## CuPt-ordered InGaSb₂, uniaxial strain ∥ [0001]: -1%
DFT-PBE results
volume per atom: 33.1 Å³ per atom

## alpha-AuO₂F₆, +4.5% (001) biaxial strain
rev-vdW-DF2 results
volume per atom: 13.2 Å³ per atom
experiment: unstrained AuO2F6 (P-1): volume = 13.27 Å³/atom (diffraction)

## cubic BP, +0.75% (001) biaxial strain
r²SCAN+D3(BJ)-ATM results
volume per atom: 11.7 Å³ per atom
experiment: unstrained BP (F-43m): volume = 11.68 Å³/atom (diffraction)

## In2O in Pn-3m
DFT-PBEsol results
volume per atom: 21.2 Å³ per atom

## VNbO4 in Cmmm, +2.4% uniaxial strain along [100]
MACE-MPA-0 (machine-learned potential) results
volume per atom: 11.8 Å³ per atom

## BaSrTi2O6 in R3m, -2% biaxial strain in the (0001) plane
PET-MAD-S 1.6 (machine-learned potential) results
volume per atom: 12.1 Å³ per atom

## TiTaNbC₃ in I4mm, tetragonal
RPBE results
volume per atom: 11.1 Å³ per atom

## Al₂PAs in P4̄m2, tetragonal, uniaxial strain ∥ [110]: +2%
GFN1-xTB (tight binding) results
volume per atom: 21.6 Å³ per atom

## InSb-I
PET-MAD-S 1.6 (machine-learned potential) results
volume per atom: 35.0 Å³ per atom
experiment: volume = 33.98 Å³/atom (diffraction)

## NaH in Fm-3m, +1.2% uniaxial strain along [001]
PET-OMat-S (machine-learned potential) results
volume per atom: 14.2 Å³ per atom
experiment: unstrained NaH (Fm-3m): volume = 14.53 Å³/atom (diffraction)

## Ga₄Sb₃As in P3m1, trigonal
PET-MAD-S 1.6 (machine-learned potential) results
volume per atom: 27.4 Å³ per atom

## Hf₃Ti₂Ga₃ in P6₃/mcm, hexagonal, -1.6% (0001) biaxial strain
DFT-PBEsol results
volume per atom: 17.3 Å³ per atom

## HfTaC₂ in R3̄m, rhombohedral
DFT-r2SCAN results
volume per atom: 11.7 Å³ per atom

## Ga₂InBN₄ in Pm, monoclinic
DFT-PBEsol results
volume per atom: 10.8 Å³ per atom

## zinc-blende ZnS in F-43m
CHGNet 0.3.0 (machine-learned potential) results
volume per atom: 20.2 Å³ per atom
experiment: volume = 19.84 Å³/atom (diffraction)

## Ni₂Ag₃Cu₂Ga in Pmmm, orthorhombic, P = 9 GPa
PET-MAD-S 1.6 (machine-learned potential) results
volume per atom: 12.9 Å³ per atom

## Ru₅Co in P3̄m1, trigonal, -3% (0001) biaxial strain
DFT-PBE results
volume per atom: 12.8 Å³ per atom

## cubic CsCdCl₃ in Pm3̄m, cubic
DFT (LDA) results
volume per atom: 26.6 Å³ per atom
experiment: volume = 28.12 Å³/atom (diffraction)

## BaPbSn₂O₆ in Pmm2, orthorhombic
PBE+D3(BJ) results
volume per atom: 14.4 Å³ per atom

## BaAlGe in P6̄m2, hexagonal, +0.75% (0001) biaxial strain
DFT-r2SCAN results
volume per atom: 28.7 Å³ per atom

## NbMoSe₄ in Pmma, orthorhombic, P = 2 GPa
rVV10 results
volume per atom: 21.2 Å³ per atom

## δ-TiN, uniaxial strain ∥ [001]: -1%
DFT (LDA) results
volume per atom: 9.0 Å³ per atom
experiment: unstrained TiN (Fm-3m): volume = 9.49 Å³/atom (diffraction)

## GaAlP₂ in R3m, rhombohedral
DFT-PBE results
volume per atom: 20.9 Å³ per atom

## Zr₂NTe in Pmm2, orthorhombic, -1.5% (100) biaxial strain
DFT-PBE results
volume per atom: 18.0 Å³ per atom